{"compound": "monoclinic GeSi2O6", "space_group": "C2", "system": "-3% strain applied along the [100] axis", "method": "PBE0@PBE", "calculated Eg (direct) [eV]": 7.293}
{"compound": "wurtzite AlN", "space_group": "P63mc", "system": "-2.4% biaxial strain in the (10-10) plane, other dimensions held", "method": "WC", "conduction-band effective mass [m₀]": 0.31}
{"compound": "orthorhombic ordered Mg0.5Zn0.5O", "space_group": "Pmc2_1", "system": "+1% strain applied along the [100] axis", "method": "r2SCAN", "elastic strain energy [meV per atom]": 0.466, "axial stress under uniaxial loading (tensile positive) [GPa]": 1.262}
{"compound": "trigonal ordered VSnS3.5Se0.5", "space_group": "P3m1", "method": "PET-OMat-S+D3(BJ) (machine-learned potential)", "mean atomic volume [A^3/atom]": 20}
{"compound": "Hf4CN2", "space_group": "I-4m2", "system": "-1.6% biaxial strain in the (100) plane", "method": "PET-MAD-S 1.6 (machine-learned potential)", "mean atomic volume [A^3/atom]": 13}
{"compound": "InAlSb2", "space_group": "Cm", "system": "+2% uniaxial strain along [001], other dimensions held", "method": "MACE-MPA-0 (machine-learned potential)", "elastic strain energy [meV per atom]": 2.824, "axial stress under uniaxial loading (tensile positive) [GPa]": 1.366}
{"compound": "CdHg3Zn2O6", "space_group": "P3m1", "system": "at 9 GPa", "method": "rSCAN", "mean atomic volume [A^3/atom]": 14}
{"compound": "rhombohedral Li3Zn2", "space_group": "R-3m", "method": "PBE", "density of states within about 0.2 eV of the Fermi energy [states/eV per atom]": 0.352}
{"compound": "trigonal CaMg2PBi", "space_group": "P3m1", "method": "LAK", "conduction-band effective mass [m₀]": 0.39}
{"compound": "cubic TiSiO4", "space_group": "F-43m", "method": "PBEsol+U", "mean atomic volume [A^3/atom]": 21}
{"compound": "AlCu", "space_group": "R-3m", "system": "-3% biaxial strain in the (0001) plane", "method": "EAM (force field)", "mean atomic volume [A^3/atom]": 12, "experiment": "unstrained AlCu (C2/m): volume = 14.03 Å³/atom (diffraction)"}
{"compound": "tetragonal Nb2CrB2", "space_group": "P4/mbm", "method": "PBE", "ΔHf [eV per atom]": -0.7}
{"compound": "cubic Eu3Pt4In4", "space_group": "I-43m", "system": "using the Eu3Ni4In4 cell parameters", "method": "PBEsol", "density of states within about 0.4 eV of the Fermi energy [states/eV per atom]": 1.201, "spin polarization P close to the Fermi level [%]": 70.23, "largest local magnetic moment (spin contribution) [μB]": 6.557}
{"compound": "2H-TaS2", "space_group": "P6_3/mmc", "method": "PBE+D3(BJ)", "mean atomic volume [A^3/atom]": 19, "experiment": "volume = 19.18 Å³/atom (diffraction)"}
{"compound": "Pt2GeSi", "space_group": "Pmma", "method": "PBE", "first-shell Ge bond distance (max.) [angstrom]": 2.613}
{"compound": "orthorhombic PbZn2SeTe2", "space_group": "Imm2", "method": "PBEsol", "remark": "doubtful", "hole effective mass (harmonic mean over directions) [m₀]": 0.487}
{"compound": "rhombohedral FeBr3", "space_group": "R-3", "method": "rev-vdW-DF2", "remark": "not the ground state", "density of states within about 0.2 eV of the Fermi energy [states/eV per atom]": 0.749, "spin polarization P close to the Fermi level [%]": -5.63, "largest local magnetic moment (spin contribution) [μB]": 3.693, "experiment": "ordered moment = 4.9 μB (single crystal, for Fe, 4.8 K, single-crystal neutron diffraction)"}
{"compound": "tetragonal BiVSi2S2", "space_group": "P4mm", "method": "revTPSS", "remark": "doubtful: it includes the strain energy of another functional's geometry", "ΔHf [eV per atom]": -0.2}
{"compound": "trigonal SiGe2C", "space_group": "P3m1", "method": "MACE-MPA-0 (machine-learned potential)", "remark": "doubtful: it includes the strain energy of another functional's geometry", "ΔHf [eV per atom]": 0.5}
{"compound": "TaAs", "space_group": "I41md", "method": "PBEsol", "single-crystal elastic constant C44 [GPa]": 88.75, "Hill-averaged Poisson ratio": 0.285, "longitudinal wave velocity of the polycrystalline aggregate [km/s]": 5.066, "transverse sound velocity vt of the polycrystalline aggregate [km/s]": 2.777, "θD^el [K]": 357.9}
{"compound": "Si3Sb4", "space_group": "I-43d", "method": "PET-OMat-S (machine-learned potential)", "mean atomic volume [A^3/atom]": 28}
{"compound": "monoclinic ordered Sc0.75In0.25N", "space_group": "C2/m", "system": "biaxially strained by +1.5% in the (001) plane", "method": "PBE", "calculated band-gap energy [eV]": 1.0}
{"compound": "Li3In", "space_group": "Fm-3m", "method": "revPBE", "remark": "without LO-TO splitting", "highest-frequency Γ mode without LO–TO splitting [1/cm]": 358}
{"compound": "tetragonal ScGaO3", "space_group": "I4/mcm", "system": "using the ScAlO3 cell parameters", "method": "PBEsol", "calculated Eg (direct) [eV]": 2.380}